First-principles data

compound  symmetry  case  experiment  functional  remark  result
CsPbSnCl$_{5}$ (cesium lead tin chloride)  #69  -  -  MACE-MPA-0 (machine-learned potential)  without LO-TO splitting  highest phonon wavenumber at q = 0 (without LO–TO splitting) 236 cm-1
SrZnOsO$_{4}$ (strontium zinc osmium oxide)  #107  -  -  GGA-PBEsol  -  theoretical density 7.546 g/cm³; average nearest-neighbor distance ⟨d$_{NN}$⟩ 1.981 angstrom; length of lattice vector a 3.779 angstrom; c-axis length 12.55 angstrom; average distance from the Os site to its 6 nearest neighbors 1.947 angstrom
CdZnO$_{2}$ (cadmium zinc oxide)  #115  -  -  DFT-LDA  -  enthalpy of formation -1.34 eV atom⁻¹
GdFe2Ge2  I4/mmm  -  -  PET-OMat-S (machine-learned potential)  -  second-order elastic constant C$_{44}$ 70.14 GPa; polycrystalline Poisson's ratio ν (Hill average) 0.287; longitudinal acoustic velocity (polycrystalline average) 4.578 km s⁻¹; transverse acoustic velocity v$_{T}$ in polycrystalline form 2.502 km s⁻¹; Debye temperature from elastic constants 326.3 K
LaFe2BSi  Cmcm  -  -  GGA-PBE  -  magnetic moment per atom 0.42 μB per atom
WTiS$_{3}$Se  -  2D sheet  -  GGA-PBEsol  -  enthalpy of formation -0.93 eV atom⁻¹
Sc$_{2}$AlN$_{3}$ (scandium aluminum nitride)  #146  -  -  r2SCAN meta-GGA  -  K$_{0}$ 155 GPa
Ga3AlO6  R32  R32 order with 50% unlike pairs  -  GGA-PBE  doubtful: it includes the strain energy of another functional's geometry  enthalpy of formation -2.09 eV atom⁻¹
Ca3Zn2O5  R-3m  -  -  MACE-MPA-0 (machine-learned potential)  -  mean atomic volume 12.4 A^3/atom
MgZnO2  R-3m  +2.4% uniaxial strain along [0001], other dimensions held  -  GGA-PBE  -  static dielectric constant 21.1
Al$_{2}$GaP$_{2}$As  #156  -  -  GGA-PBE  -  enthalpy of formation -0.52 eV atom⁻¹
SnGe$_{2}$Si$_{3}$N$_{8}$  #6  -3% axial strain along [100] at fixed cross-section  -  GGA-PBEsol  -  computed electronic band gap 2.64 eV
Si$_{2}$GeO$_{6}$  #21  +0.8% uniaxial strain parallel to [100]  -  GGA-PBE  -  length of lattice vector a 5.208 angstrom; unit-cell parameter b 9.091 angstrom; c-axis length 5.675 angstrom; theoretical density 2.778 g/cm³; average nearest-neighbor distance ⟨d$_{NN}$⟩ 1.639 angstrom; minimum first-shell coordination distance d$_{min}$ of Ge 1.745 angstrom
NbReSe2Te2  P-6m2  at 3 GPa  -  DFT-LDA  -  computed electronic band gap 0.00 eV
hcp yttrium  -  pressurized to 6 GPa  -  GGA-PBEsol  -  density of electronic states g(E) within roughly 0.2 eV on either side of the Fermi level 1.785 states/eV per atom
CdZnSeTe  #25  biaxial ε$_{∥}$ = -1.6%, (100) plane  -  Stillinger-Weber (force field)  without LO-TO splitting  highest phonon wavenumber at q = 0 (without LO–TO splitting) 302 cm-1
wurtzite GaN  P63mc  +4.5% shear strain between [1-100] and [0001]  -  GGA-PBEsol  -  strain energy per atom 6.610 meV per atom; stress in shear 4.138 GPa
zinc-blende cadmium(II) selenide  #216  -  CdSe (P63mc): bulk modulus 53.4 GPa  GGA-PBE  -  K$_{0}$ 45 GPa
matlockite-type BaFCl  P4/nmm  +1% uniaxial strain along [110]  -  GGA-PBE  -  average electron effective mass 0.57 m₀
Ge2O6SSe  Pm  -  -  GGA-PBEsol  -  theoretical density 3.752 g/cm³; average nearest-neighbor distance ⟨d$_{NN}$⟩ 1.714 angstrom; length of lattice vector a 4.554 angstrom; unit-cell parameter b 5.360 angstrom; c-axis length 6.750 angstrom; conventional unit cell angle β 108.8 degrees
Ta$_{3}$NbC$_{4}$ (tantalum niobium carbide)  #187  -  -  GGA-PBE  -  mean atomic volume 13.2 A^3/atom
HfMoO$_{5}$ (hafnium molybdenum oxide)  #5  pressurized to 8 GPa  -  HSE06@PBE  -  computed electronic band gap 3.82 eV
Cd6SSeTe4  P3  -  -  GGA-PBE  -  computed smallest direct gap 0.406 eV
KSnI$_{2}$Br  #38  pressurized to 3 GPa  -  r2SCAN meta-GGA  -  length of lattice vector a 5.733 angstrom; unit-cell parameter b 11.97 angstrom; c-axis length 11.58 angstrom; theoretical density 4.107 g/cm³; average nearest-neighbor distance ⟨d$_{NN}$⟩ 2.996 angstrom; minimum first-shell coordination distance d$_{min}$ of Br 2.787 angstrom